Computed values

Q: What does DFT (PBE) give for Ta2O5 (space group Pmmn) (-0.5% biaxial strain in the (001) plane)?
A: The volume is 14.0 Å³ per atom.
As measured, unstrained Ta2O5 (Pmmm) has a volume of 12.73 Å³/atom (diffraction).

Q: What does DFT (PBEsol) give for YSc₂InN₄ (space group I4̄m2, no. 119) (-0.75% biaxial strain in the (001) plane)?
A: The volume is 12.2 Å³ per atom.

Task: estimate the MEAM (force field) result for Mn3Co2Ni7 (space group P2/m) (+1.6% biaxial strain in the (001) plane).
Answer: volume 11.5 Å³ per atom

Q: What does PET-MAD-S 1.6+D3(BJ) (machine-learned potential) give for InSbSe₂Te (space group R3m, no. 160)?
A: The volume is 27.5 Å³ per atom.

Q: What does DFT (PBEsol) give for Re₂SeMoO₁₂ (space group P4mm, no. 99)?
A: The volume is 14.2 Å³ per atom.

Task: estimate the DFT (r2SCAN) result for HgGeO₃ (space group R32, no. 155).
Answer: volume 11.8 Å³ per atom

Task: estimate the DFT-LDA result for ReSSe (space group R3m).
Answer: volume 17.9 Å³ per atom

Task: estimate the DFT (PBEsol) result for Pb₂TiSnO₆ (space group P4/mmm, no. 123) (P4/mmm order with 33% unlike pairs).
Answer: volume 12.8 Å³ per atom